compound  space group  system  experiment  functional  remark  result
Tl₂Hg₃Se₄  C2/c, no. 15  -  optical gap 1.57 eV (at an unstated temperature)  r²SCANh  -  computed widest gap near the Fermi level 2.046 eV; computed gap between filled and empty levels 2.046 eV
YSc₂Pd₄In  R3̄m, no. 166  (101̄0) facet, 6.7 Å thick film  -  LDA  -  work function 3.28 eV
Ti₂Ta₄Nb  P1̄, no. 2  (010) facet, 18.3 Å thick film  -  PBEsol  -  density of states within about 0.2 eV of the Fermi level 1.483 states/eV per atom
BaGdO₃  R3̄c, no. 167  (101̄0) facet, 7.1 Å thick film  -  HSE06  doubtful: it includes the strain energy of another functional's geometry  surface energy 0.61 J/m2
iron orthovanadate  I4̄m2, no. 119  W_V defect, 1 out of 4  -  PBEsol  -  lattice constant a 5.836 Å; lattice constant c 8.211 Å; mean distance from the doped site to its 4 nearest neighbours 1.778 Å; change in volume per atom 3.084 %
In₅AlAs₆  R3, no. 146  Al_In⁰ defect (site 1 of 3), supercell size: 24 atoms, reference: pure elements  -  r²SCAN+rVV10  -  formation energy -0.46 eV
KAuO2  Cmcm  -  -  PBE0  -  computed widest gap near the Fermi level 3.999 eV; computed gap between filled and empty levels 3.999 eV
HfIr₃  Pm3̄m, no. 221  -  volume 15.13 Å³/atom (diffraction)  r2SCAN  -  volume 15.3 Å³/atom
Pd3Au2Al  Cmmm  -  -  optB88-vdW  -  density of states within about 0.4 eV of the Fermi level 0.294 states/eV per atom
Ca₂Mn₃ReO₁₆  Cm, no. 8  -  -  rVV10  -  shear modulus (Hill average) 12.87 GPa; Young's modulus (Hill average) 32.95 GPa; highest zone-centre vibration of the computed cell 985.2 cm⁻¹; energy of mixing from CaMn2O8 and CaRe2O8 in the P-3m1 structure 1.019 meV/atom; Poisson's ratio (Hill average) 0.280
NbW4MoC6  P-6m2  -  -  SG4  -  density of states within about 0.4 eV of the Fermi level 0.284 states/eV per atom
Zr₂V₃Pt  P6₃/mmc, no. 194  (101̄0) facet, 8.8 Å thick film  -  WC  -  computed band gap 0.00 eV
Fe₄Pd₅  I4/mmm, no. 139  -  -  HSE06  -  computed band gap 0.00 eV
AlSn₄  Ccce, no. 68  (001) facet, 9.9 Å thick film  -  HSE06  -  density of states within about 0.2 eV of the Fermi level 0.373 states/eV per atom
Mg2Y3Au3Zn  Amm2  (010) surface, 13.0 Å film  -  r2SCAN  -  mean distance to the nearest neighbour 2.819 Å; distance between the film's outermost nuclei 11.40 Å; shortest distance between two atoms 2.727 Å
SrNa₂S₂  P3̄m1, no. 164  -  -  DD-r²SCANH  -  computed band gap 4.99 eV